When AgZn2AlS4 [I-42m] (temperature: 300, mass of: Ag, mass: 23.0) is calculated with Boltzmann equation in the hybrid HSE06, with Ag's mass set to 23, the average κL at room temperature (HSE06 BTE, one element's mass modified) is 8.47 W m⁻¹ K⁻¹, the lattice thermal conductivity along the most conductive direction at room temperature from the Boltzmann transport equation (HSE06, atomic mass of one element changed) is 8.80 W m⁻¹ K⁻¹, the lowest directional κL at room temperature from the HSE06 phonon Boltzmann transport equation with one element's mass modified is 7.82 W m⁻¹ K⁻¹, the phonon thermal conductivity anisotropy (highest/lowest direction) at room temperature from the Boltzmann equation in HSE06, with mass substitution on one element is 1.12, the isotopically pure κ_lat at room temperature (orientational average, phonon BTE, HSE06, mass substitution on one element) is 8.60 W m⁻¹ K⁻¹ and the average fractional linewidth Γ/ω at room temperature from the HSE06 phonon BTE with a fictitious mass for one atomic species is 2.09 %.

When ZrSc3O [P4/mmm, tetragonal] is calculated with Meep, on r2SCAN, the wire grid polariser extinction ratio (ER) at 193 nm is 10.7 dB and the transmittance of the wire-grid polarizer at 193 nm is 23 %.

When zinc-blende BP [F-43m] is calculated with DFT-HSE06, the calculated bandgap is 1.96 eV. Experimentally, it has a band gap of 2.0 eV (298 K).

When double perovskite NbYBa2O6 is calculated with r2SCANh (remark: without LO-TO splitting), the highest-frequency Γ mode without LO–TO splitting is 821 cm^-1. Experiment gives it a highest zone-centre phonon of 806 cm⁻¹ (powder, Raman).

We ran DFT-r2SCAN on BaSb3O6 [R-3, rhombohedral] (remark: only rough, in a semimetal) and found that its ωp,mid/ωp,max (principal values) is 0.55.

When the (101) facet of Pd3AgS4 [P4_2/m, tetragonal] is calculated with r2SCAN+rVV10, the specific surface energy is 1.00 J/m².

We ran r2SCAN+rVV10 on PbGeSe2 [Pm, monoclinic] and found that its V/N is 27.0 Å³/atom.

When Ga2CuLiS4 [I-4, tetragonal] is calculated with DFT-r2SCAN, the calculated bandgap is 2.06 eV.

When CuAu-ordered CuInS2 [P-4m2] is calculated with Boltzmann equation in r2SCAN, the ratio of coherence conductivity κc to total lattice thermal conductivity κL at room temperature (BTE with the r2SCAN functional) is 0.68 %, the lattice thermal conductivity anisotropy ratio κ_max/κ_min at room temperature (BTE, r2SCAN) is 1.17, the worst-direction phonon thermal conductivity kph at room temperature (Boltzmann transport, r2SCAN) is 8.53 W m⁻¹ K⁻¹, the mean phonon Γ/ω (r2SCAN, 300 K) is 1.8 % and the avg. lattice thermal conductivity (LTC) at room temperature with the r2SCAN meta-GGA is 9.49 W m⁻¹ K⁻¹. Experimentally, CuInS2 (chalcopyrite, I-42d) has a thermal conductivity of 0.037 W/(cm K).

When CeMg2Si2-type Pd2BaAs2 (element: Ba) is calculated with PBEsol, harmonic, the one-dimensional root mean square displacement of barium atoms at 298 K (PBEsol) is 0.098 Å.

When the (01-15) surface of NbW4 [R-3m] is calculated with DFT-r2SCAN, the specific surface energy is 3.30 J/m².

When In2BaO4 [Pnma, orthorhombic] is calculated with r2SCAN, of the electrons alone, at long wavelengths, the Δn is 0.053 and the refractive index n is 2.102.

We ran HSEsol on SnZrO4 [P2/c, monoclinic] and found that its enthalpy of formation is -2.69 eV/atom.

We ran rev-vdW-DF2 on Ga2Mg2Te2Se3 [P-3m1, trigonal] and found that its enthalpy of formation is -0.79 eV/atom.

We ran DFT-r2SCAN on GaIn2Ba8 [P-1, triclinic] and found that its calculated bandgap is 0.00 eV.

We ran perturbation theory (r2SCAN) on Li3P [P6_3/mmc, hexagonal] and found that its ε∞ (AMSET input) is 6.1.

We ran time-dependent r2SCAN on double perovskite Ba2MnMoO6 [Fm-3m] and found that its TDDFT principal electron energy-loss peak position is 27.2 eV.

We ran r2SCAN+rVV10 on PdTe5 [P2/m, monoclinic] and found that its enthalpy of formation is -0.14 eV/atom.

When the (10-3) surface of AsTeSe3 [P21/m] is calculated with r2SCAN+rVV10 (remark: perhaps lowered by a distortion), the specific surface energy is 0.19 J/m².

When Y4NiMn3O12 [P-1] is calculated with DFT-r2SCAN, the enthalpy of formation is -2.94 eV/atom.

We ran r2SCAN+rVV10 on Ga4CdAs4S [I-4, tetragonal] and found that its V/N is 23.0 Å³/atom.

We ran DFT-HSE06 on GaAlSb2 [R3m] and found that its net magnetization is 0.00 μB per atom.

When HgGa4Sb4Te [R3m] is calculated with a calculation of effective masses (r2SCAN on HSE06's structure, without spin-orbit coupling), the VB1–VB2 splitting at the VBM is 0.00 eV.

We ran r2SCANh on BZT (Ta2ZnBa3O9) and found that its static dielectric constant κ is 33.6. Experiment gives it a static permittivity of 29.5 (perovskite, ceramic, microwave, sintered 1350 C, 120 h).

We ran DFT-r2SCAN on PdSr2Si3 [P6/mmm, hexagonal] and found that its shear modulus is 45 GPa and its Young's modulus (Y) is 110 GPa.

When Sr3WO6 [P21/c] is calculated with DFT-HSE06, the calculated direct band gap is 4.79 eV, the crystal density is 6.13 g/cm3 and the E_hull (compound itself excluded from the hull) is -35 meV/atom.

When MnAs2O6 [P-31m, trigonal] is calculated with Boltzmann equation in the hybrid HSE06 (remark: without scattering by spins), the ratio of the largest to the smallest principal lattice thermal conductivity at room temperature calculated with the HSE06 hybrid functional is 2.94, the phonon thermal conductivity κph at room temperature in the direction of poorest heat conduction, calculated with HSE06 is 6.15 W m⁻¹ K⁻¹ and the HSE06-BTE ⟨κl⟩ at room temperature is 14.10 W m⁻¹ K⁻¹.

When AlFeMn [P6_3/mmc, hexagonal] (double counting: fixed, bands: r2scan, kelvin: 600) is calculated with r2SCAN+DMFT at 600 K with a fixed double counting, the change in resistivity ρ on lowering the assumed scattering rate from Γ to Γ/10 is 7 %, the paramagnetic PF (DMFT, 600 K) is 0.7 μW/(cm K²) and the electronic contribution to the thermal conductivity at 600 K (DMFT) is 9.4 W m⁻¹ K⁻¹.

We ran r2SCAN+rVV10 on Ag2Zn3 [C2/m] and found that its enthalpy of formation is -0.03 eV/atom.

When Bi4(P2Se6)3 [P21/c] is calculated with r2SCAN+rVV10, the crystal density is 5.39 g/cm3, the E_hull (compound itself excluded from the hull) is -53 meV/atom and the E_coh is 3.11 eV/atom.

We ran r2SCAN+DMFT at 600 K with a fixed double counting on FeNbB [P-62m, hexagonal] and found that its light transmittance τv (metal film, thickness 10 nm, DMFT) is 14 %, its energy gap of the paramagnetic phase in the DMFT optical-response calculation is 0.0 eV, its ratio of DMFT to DFT optical spectral weight up to 0.5 eV is 80 %, its optical absorption coefficient α at λ = 5000 nm (DMFT) is 26.2 per μm, its DMFT reflectance at 5000 nm is 80 % and its flat-surface solar absorptivity calculated by DMFT is 41.3 %.

When the (10-14) facet of Au7Ag6 [R-3m, rhombohedral] is calculated with DFT-r2SCAN, the specific surface energy is 0.84 J/m².